Simulation summary

compound	symmetry	case	lab value	functional	remark	top zone-centre optical mode [cm⁻¹]
CsCl-type CoSi	Pm-3m	-	CoSi (P213): highest zone-centre phonon 420 cm⁻¹ (single crystal, infrared reflectivity)	PBEsol	without LO-TO splitting	283
ordered Cd0.5Zn0.5Se	P6_3mc	(0001)-plane biaxial strain: +3%	-	PBEsol	without LO-TO splitting	226
GeSnO3	Amm2	-	-	PET-OMat-S (machine-learned potential)	without LO-TO splitting	662
Li4TaRh3O8	R-3m	-	-	PET-OMat-S (machine-learned potential)	without LO-TO splitting	563
B1 AgBr	-	-	highest zone-centre phonon 85 cm⁻¹ (25 K, far-infrared reflection)	GFN1-xTB (tight binding)	without LO-TO splitting	65
Hg4S2SeTe	P3m1	-	-	Stillinger-Weber (force field)	without LO-TO splitting	335
ZrTe2	P-3m1	+2% biaxial strain in the (0001) plane	-	optB88-vdW	without LO-TO splitting	201
TiMo3Fe8	P3m1	-	-	EAM (force field)	without LO-TO splitting	419
W6GaAl	Pm-3	-	-	PET-OMat-S (machine-learned potential)	without LO-TO splitting	340
tetradymite-type Sb2SeTe2	R-3m	+2.25% shear, axes [11-20] and [0001]	unstrained Sb2SeTe2 (rhombohedral tetradymite-type, R-3m): highest zone-centre phonon 168 cm⁻¹ (300 K, polarised micro-Raman)	SevenNet-l3i5+D3(BJ) (machine-learned potential)	without LO-TO splitting	186
NiAl2	P-3m1	uniaxial strain ε = -0.8% along [0001]	-	PET-MAD-S 1.6 (machine-learned potential)	without LO-TO splitting	387
ordered GaSe0.25S0.75	P3m1	(0001)-plane biaxial strain: +0.5%	-	PET-OMat-S+D3(BJ) (machine-learned potential)	without LO-TO splitting	343
rhombohedral BaTiO3	-	-	highest zone-centre phonon 522 cm⁻¹ (single crystal, Raman scattering)	PBEsol	without LO-TO splitting	512
C	Cmcm	-	C (diamond, Fd-3m): highest zone-centre phonon 1332 cm⁻¹ (single crystal, Raman)	LDA	without LO-TO splitting	1370
trigonal Te	-	uniaxial strain ε = +1.2% along [1-100]	unstrained Te (P3221): highest zone-centre phonon 141 cm⁻¹ (Raman at room temperature)	PBE	without LO-TO splitting	131
Na2TaNbO6	R3	(0001)-plane biaxial strain: -1.5%	-	PET-OMat-S (machine-learned potential)	without LO-TO splitting	775
NbZr3Se8	Pmm2	-	-	GFN1-xTB (tight binding)	doubtful: it relaxed to a cell whose proportions differ from the given one's by over 8%; without LO-TO splitting	247
NiMo	P4/mmm	-	-	PBEsol	without LO-TO splitting	248
Sc2GeSiO7	Cm	cell parameters taken from Y2GeSiO7	-	PBEsol	without LO-TO splitting	975
HfZrSiO6	P3m1	-	-	MACE-MPA-0 (machine-learned potential)	without LO-TO splitting	794
CoPt	Pm-3m	-	-	EAM (force field)	without LO-TO splitting	225
Sc3BSn	Pm-3m	+2% uniaxial strain along [111]	-	PET-OMat-S (machine-learned potential)	without LO-TO splitting	488
Pt2CuAl	P4/mmm	under uniaxial strain of +3.6% in the [001] direction, other dimensions fixed	-	EAM (force field)	doubtful: it relaxed to a cell whose proportions differ from the given one's by over 8%; without LO-TO splitting	285
NiCu3	Pm-3m	cell parameters taken from PtCu3	-	CHGNet 0.3.0 (machine-learned potential)	without LO-TO splitting	151
ordered Sn0.5Ge0.5C3	P-42m	-	-	r2SCAN	without LO-TO splitting	997
TiCu	R-3m	-	-	PET-OMat-S (machine-learned potential)	without LO-TO splitting	243
Pb2YNbO6	Fm-3m	on the lattice of Ba2YNbO6	-	SevenNet-l3i5 (machine-learned potential)	without LO-TO splitting	756
RuPt	P4/mmm	(001)-plane biaxial strain: -1.6%	-	WC	without LO-TO splitting	216
La2Ag5Al	R-3m	-	-	PET-OMat-S (machine-learned potential)	without LO-TO splitting	186
Bi2S3	R-3m	-0.75% biaxial strain in the (0001) plane	-	rev-vdW-DF2	without LO-TO splitting	263
β-CuBr	P6_3mc	-	CuBr (F-43m): highest zone-centre phonon 138 cm⁻¹ (single crystal, 80 K, Raman)	AM05	without LO-TO splitting	177
SiGe	Ama2	+1.6% uniaxial strain along [100]	Si0.5Ge0.5 (diamond-type random alloy, Fd-3m): highest zone-centre phonon 490 cm⁻¹ (film, 300 K, Raman scattering)	PBEsol	without LO-TO splitting	463